First-principles data

rock-salt cadmium sulfide, -0.5% equibiaxial strain in (110) by DFT (LDA) => lowest Γ-point phonon frequency excluding acoustic modes (imaginary reported as negative) 144.1 cm-1
hexagonal AsSeCl [P63mc, No. 186] by DFT (LDA) => elastic modulus C13 16.17 GPa, elastic modulus C33 39.02 GPa, elastic modulus C44 13.22 GPa, Poisson's ratio from the Hill-averaged bulk and shear moduli 0.256
tetragonal ordered AlP0.4As0.6 [I-4m2, No. 119] by DFT-PBEsol => atomic volume 21.9 Å³ per atom
cubic ZrNi4Ag [F-43m, No. 216], +1.2% equibiaxial strain in (001) by DFT-PBEsol => ρλ along the c-axis 12.18 10⁻¹⁶ Ω m², strain energy per atom 3.525 meV/atom, mean in-plane stress (negative in compression) 3.591 GPa
tetragonal Mg3Cd3S4Se2 [P4mm, No. 99] by evGW0@r2SCAN => computed bandgap 1.76 eV
triclinic zinc metatitanate [P-1, No. 2], -1% equibiaxial strain in (001) by SevenNet-0 (machine-learned potential) => strain energy per atom 1.036 meV/atom, mean in-plane stress (negative in compression) -1.134 GPa
Hg4Mg3Se2Te5 [R3m] by hybrid DFT (HSE06) => heat of formation -0.64 eV/atom
trigonal ordered Cd0.75Zn0.25S0.75Se0.25 [P3m1, No. 156] by DFT (r2SCAN) => lowest Γ-point phonon frequency excluding acoustic modes (imaginary reported as negative) 29.74 cm-1
orthorhombic Na2PbI4 [Cmmm, No. 65], +2.4% equibiaxial strain in (001) by hybrid DFT (HSE06) => computed minimum direct band gap 3.851 eV
tetragonal Ru3Pt2Ni [P4/mmm, No. 123] by hybrid DFT (HSE06) => lowest Γ-point phonon frequency excluding acoustic modes (imaginary reported as negative) 91.91 cm-1
tetragonal VCu2Zn [P4/mmm, No. 123] by SCAN+rVV10 => heat of formation -0.01 eV/atom
Nb2V3Al [R-3m] by BEEF-vdW => atomic volume 15.4 Å³ per atom
tetragonal Ag2SbAlS4 [I-4, No. 82] by hybrid DFT (HSE06) => atomic volume 24.4 Å³ per atom
tetragonal MgSnHg2S4 [I-42m, No. 121] by hybrid DFT (HSE06) (remark: without LO-TO splitting) => ω_max(Γ) 320 cm-1
β-zirconium nitride bromide by G0W0+BSE => binding energy E_b of the lowest-energy direct exciton 0.381 eV, index of refraction n at a wavelength of 589 nm accounting for electron-hole attraction 2.572
InCu [P63/mmc], at 10 GPa by DFT (LDA) (remark: without LO-TO splitting) => ω_max(Γ) 301 cm-1
rock-salt zirconium carbide by PET-MAD-S 1.6 (machine-learned potential) => atomic volume 13.2 Å³ per atom; vs expt.: volume = 12.98 Å³/atom (298 K, diffraction)
monoclinic GaSCl [P21/m, No. 11], lattice fixed to that of AlSCl by HSE06+D3 => computed bandgap 4.07 eV
orthorhombic Mn2PtB2 [Cmmm, No. 65] by DFT-PBEsol (remark: doubtful: it relaxed to a cell whose proportions differ from the given one's by over 8%) => bulk modulus B_0 255 GPa
cubic W3V [Fm-3m, No. 225] by HISS => D(E) averaged from about 0.4 eV below to about 0.4 eV above E_F 0.329 states/eV per atom
enargite Cu3AsS4, -0.5% equibiaxial strain in (100) by HSE12s => computed minimum direct band gap 1.686 eV, strain energy per atom 0.387 meV/atom, mean in-plane stress (negative in compression) -0.677 GPa; vs expt.: unstrained Cu3AsS4 (Pmn21): smallest direct gap = 1.44 eV (optical and photocurrent spectra)
Ca2In4SO7 [R3m] by WC => computed bandgap 1.40 eV
rhombohedral NiCoO2 [R-3m, No. 166], +3.6% equibiaxial strain in (0001) by DFT-PBEsol => lowest Γ-point phonon frequency excluding acoustic modes (imaginary reported as negative) 190.0 cm-1
cubic Cu2Ag [Fd-3m, No. 227], lattice fixed to that of Cu2In by DFT-PBEsol => λ_ep 0.292, electronic mean free path at T = 300 K 15.37 nm